DFT results

Formula & Space group & System & Functional & Remark & Result & experimental value \\
\hline
Mg2CdO3 & P-3m1 & (10-10) facet, 5.3 Å film & revPBE & - & workfunction 2.47 eV & - \\
InGaAl2N4 & Pmm2 & neutral Ga_i center, 32-atom cell, from the pure elements & PBEsol & - & formation enthalpy 6.77 eV & - \\
WMoB4 & P-3m1 & neutral v_B center (site 4 of 4), 48-atom cell & PBEsol & - & electronic DOS in a window of about ±0.4 eV centered on the Fermi energy 0.287 states/eV per atom & - \\
Be2PI & R3m & 2D sheet, 2 layers & PBE+D3(BJ) & doubtful & EA 4.65 eV & - \\
Fe2Ni3Al5 & C2/m & (010) facet, 4.0 Å film & EAM (force field) & - & surface formation energy 1.21 J m-2 & - \\
TiP-type HfP & - & - & LDA & - & electronic DOS in a window of about ±0.4 eV centered on the Fermi energy 0.283 states/eV per atom & - \\
Ga3AlS6 & Cm & - & PBEsol+D3(BJ) & - & calculated widest gap in the density of states around EF 1.051 eV; calculated electronic gap between occupied and empty levels 1.051 eV & - \\
MoB4 & Immm & (110) facet, 7.6 Å film & PBE & - & surface formation energy 1.99 J m-2 & - \\
CoNiCu2Al6 & P3m1 & - & PET-OMat-S (machine-learned potential) & - & bulk modulus B0 119 GPa & - \\
Sc2InN3 & C2/m & (100) facet, 9.5 Å film & PBE & - & EA 3.71 eV & - \\
CoPd & Pmmm & (110) facet, 4.2 Å film & r2SCAN & doubtful: it includes the strain energy of another functional's geometry & surface formation energy 1.68 J m-2 & - \\
Ga2NP & P3m1 & C_N center, 11.1% C & PBEsol & - & electronic DOS in a window of about ±0.4 eV centered on the Fermi energy 0.099 states/eV per atom & - \\
CoAl2 & P-3m1 & neutral Al_Co center, 27-atom cell, Al-rich & MACE-MPA-0 (machine-learned potential) & - & formation enthalpy -0.12 eV & - \\
TaWMo2N4 & P3m1 & neutral v_N center (next to 1 Mo and 3 Ta), 32-atom cell, from the pure elements & PBE & doubtful: it includes the strain energy of another functional's geometry & formation enthalpy 1.63 eV & - \\
Na2AgIn3S6 & C2/m & (010) facet, 17.0 Å film & HSE06@PBE & - & ionization potential (IP) 5.59 eV & - \\
NiPdSi & F-43m & (110) facet, 7.8 Å film & PBEsol & - & electronic DOS in a window of about ±0.2 eV centered on the Fermi energy 0.619 states/eV per atom & - \\
GaSbTe3 & - & sheet & PBEsol & - & electronic DOS in a window of about ±0.4 eV centered on the Fermi energy 0.317 states/eV per atom & - \\
InAs & Pa-3 & Sn_In center, 1 in 16 & optB86b-vdW & - & calculated electronic gap between occupied and empty levels 0.000 eV & - \\
cubic NbC & - & - & PBE & - & unit-cell parameter a 4.482 Å; calculated density 7.738 g/cc; mean nearest-neighbour (NN) spacing 2.241 Å; closest atom–atom distance 2.241 Å & a = 4.458 Å (fcc), density = 7.8 g/cm³ (face-centred cubic) \\
TlBiTe2 & R-3m & - & SevenNet-0 (machine-learned potential) & - & formation energy from the elements -0.34 eV per atom & - \\
Ta2NbSi6 & C222 & (001) facet, 6.6 Å film & PBE & - & electronic DOS in a window of about ±0.2 eV centered on the Fermi energy 0.816 states/eV per atom & - \\
CsScMo2O8 & P-3m1 & - & RPBE & - & cell volume per atom 22.2 Å³ per atom & - \\
Mg2SnSiP4 & I-4 & - & MACE-MPA-0 (machine-learned potential) & - & cell volume per atom 23.2 Å³ per atom & - \\
ZrTiO4 & I-4m2 & (100) surface, 3.9 Å film & PBEsol & - & EA 3.62 eV & - \\
Pb5Se4Te & C2/m & (100) surface, 12.6 Å film & PBE & - & calculated direct band gap 0.688 eV & - \\
L12 LiAl3 & - & - & r2SCAN & - & electronic DOS in a window of about ±0.2 eV centered on the Fermi energy 0.292 states/eV per atom; ⟨vF⟩ 12.55 10⁵ m/s & - \\
Pd2GeSi & P21 & (100) facet, 9.9 Å film & PW91 & - & workfunction 4.46 eV & - \\
LaSO & Cmce & (110) surface, 10.7 Å film & HSE06@PBE & - & calculated energy gap 2.82 eV & bulk LaSO (Cmce): band gap = 2.56 eV (powder, diffuse reflectance) \\
Sn4Ge3 & C2/m & (001) facet, 12.3 Å film & PBE & - & electronic DOS in a window of about ±0.2 eV centered on the Fermi energy 0.428 states/eV per atom & - \\
HfSiO4 & I-4m2 & Al_Si center, under +1% of biaxial strain in the (001) plane (on the ordered crystal's own axes), 1 in 4 & PBEsol & - & calculated widest gap in the density of states around EF 4.650 eV; calculated electronic gap between occupied and empty levels 0.000 eV & undoped HfSiO4 (amorphous): band gap = 6.0 eV \\
InGaN2 & R-3m & (11-20) surface, 4.7 Å film & optB88-vdW & doubtful & workfunction 4.88 eV & - \\
Ge7Si5 & Cm & - & rSCAN & doubtful: it includes the strain energy of another functional's geometry & formation energy from the elements 0.03 eV per atom & - \\